Simulation summary

DFT (PBEsol) gives ruthenium diselenide (RuSe2) (Pnnm) a mean atomic volume of 18 Å3/atom. When RuSe2 (Pa-3) is measured, the volume is 17.41 Å³/atom (diffraction).

PET-MAD-S 1.6 (machine-learned potential) predicts that Ga3Pt2 (P-3m1) (+0.75% biaxial strain in the (0001) plane) has a mean atomic volume of 17 Å3/atom. Experiment gives unstrained Ga3Pt2 (P-3m1) a volume of 15.95 Å³/atom (diffraction).

PET-OMAD-S (machine-learned potential) gives WSi2Ru (Fm-3m) a mean atomic volume of 13 Å3/atom.

r²SCAN+D3(BJ)-ATM+SOC gives AgAu5 (R32) a mean atomic volume of 17 Å3/atom.

DFT (PBEsol) predicts that body-centered cubic barium metal has a mean atomic volume of 58 Å3/atom. Experimentally, Ba (Im-3m) has a volume of 62.50 Å³/atom (5 K, diffraction).

MEAM (force field) gives body-centered cubic vanadium metal (+1.5% uniaxial strain along [001]) a mean atomic volume of 14 Å3/atom. Experiment gives unstrained V (Im-3m) a volume of 13.89 Å³/atom (diffraction).

DFT (r2SCAN) predicts that C15 Zn2Zr (Fd-3m) (-1% uniaxial strain along [001]) has a mean atomic volume of 16 Å3/atom. In the lab, unstrained Zn2Zr (Fd-3m) shows a volume of 16.86 Å³/atom (diffraction).

DFT (PBEsol) gives ZnMgSe2 (P3m1) a mean atomic volume of 24 Å3/atom.

DFT (PBEsol) gives B2 RuGa (Pm-3m) (-1% biaxial strain in the (110) plane) a mean atomic volume of 13 Å3/atom. As measured, unstrained RuGa (Pm-3m) has a volume of 13.64 Å³/atom (diffraction).

r²SCAN+D4 predicts that brucite (MgH2O2) has a mean atomic volume of 8 Å3/atom. As measured, MgH2O2 (P-3m1) has a volume of 8.20 Å³/atom (diffraction).

DFT (PBE) gives CsCl-type ruthenium monoaluminide (at 5 GPa) a mean atomic volume of 13 Å3/atom. Experiment gives RuAl (Pm-3m) at ambient pressure a volume of 13.39 Å³/atom (diffraction).

DFT (PBE) predicts that AuCu3-type ScIn3 (Pm-3m) has a mean atomic volume of 23 Å3/atom. In experiments on it, the volume is 22.18 Å³/atom (diffraction).

PET-OMat-S (machine-learned potential) predicts that ZB gallium(III) arsenide (-3% biaxial strain in the (111) plane) has a mean atomic volume of 23 Å3/atom. Measurements on unstrained GaAs (F-43m) find a volume of 22.59 Å³/atom (diffraction).

PET-MAD-S 1.6 (machine-learned potential) gives B3 aluminium phosphide (-1.5% biaxial strain in the (001) plane) a mean atomic volume of 20 Å3/atom.

DFT (PBEsol) predicts that antifluorite dimagnesium stannide (Fm-3m) has a mean atomic volume of 26 Å3/atom. Experiment gives it a volume of 25.73 Å³/atom (diffraction).

PBE+D3(BJ) gives wurtzite aluminium nitride (P63mc) a mean atomic volume of 10 Å3/atom. Measurements on it find a volume of 10.43 Å³/atom (diffraction).

DFT (PBEsol) predicts that Ti3ZrO8 (C222) has a mean atomic volume of 12 Å3/atom.

r²SCAN+D3(BJ) predicts that rock-salt CsH (Fm-3m) has a mean atomic volume of 32 Å3/atom. Experimentally, it has a volume of 32.40 Å³/atom (diffraction).

SevenNet-l3i5 (machine-learned potential) predicts that rocksalt titanium mononitride (Fm-3m) (+2% uniaxial strain along [111]) has a mean atomic volume of 10 Å3/atom. Experiment gives unstrained TiN (Fm-3m) a volume of 9.51 Å³/atom (diffraction).

DFT (r2SCAN) predicts that fluorite-type platinum dialuminide has a mean atomic volume of 17 Å3/atom. Experimentally, PtAl2 (Fm-3m) has a volume of 17.20 Å³/atom (diffraction).

DFT (PBEsol) gives ThCr2Si2-type Co2ScSi2 a mean atomic volume of 13 Å3/atom.

DFT (PBEsol) predicts that AlBNAs (R3m) (+0.8% biaxial strain in the (10-10) plane) has a mean atomic volume of 13 Å3/atom.

GFN1-xTB (tight binding) gives GeSiC2 (R3m) (-1.2% biaxial strain in the (11-20) plane) a mean atomic volume of 12 Å3/atom.

DFT (PBEsol) gives monocalcium silicate (CaSiO3) (R-3c) a mean atomic volume of 14 Å3/atom. As measured, CaSiO3 (P-1) has a volume of 12.56 Å³/atom (diffraction).

AM05 gives cubic rhenium(VI) oxide a mean atomic volume of 13 Å3/atom. When ReO3 (Pm-3m) is measured, the volume is 13.02 Å³/atom (diffraction).

DFT (PBEsol) gives HfTiNbN3 (I4mm) a mean atomic volume of 11 Å3/atom.

DFT (PBEsol) gives rocksalt tantalum monocarbide (-1.6% biaxial strain in the (001) plane) a mean atomic volume of 11 Å3/atom. When unstrained TaC (Fm-3m) is measured, the volume is 11.04 Å³/atom (diffraction).

DFT (PBEsol) gives B1 calcia a mean atomic volume of 14 Å3/atom. Experiment gives it a volume of 13.94 Å³/atom (298 K, diffraction).

DFT (r2SCAN) gives TaTiC2 (I41/amd) a mean atomic volume of 11 Å3/atom.

SevenNet-l3i5 (machine-learned potential) gives InLuO3 (R-3c) a mean atomic volume of 14 Å3/atom.

CHGNet 0.3.0 (machine-learned potential) gives WC-type niobium mononitride (+1% uniaxial strain along [11-20]) a mean atomic volume of 11 Å3/atom. Experimentally, unstrained NbN (P-6m2) has a volume of 10.44 Å³/atom (diffraction).

DFT (PBEsol) gives lead sulphide (PbS) (P63/mmc) a mean atomic volume of 31 Å3/atom. As measured, PbS (Fm-3m) has a volume of 25.86 Å³/atom (120 K, diffraction).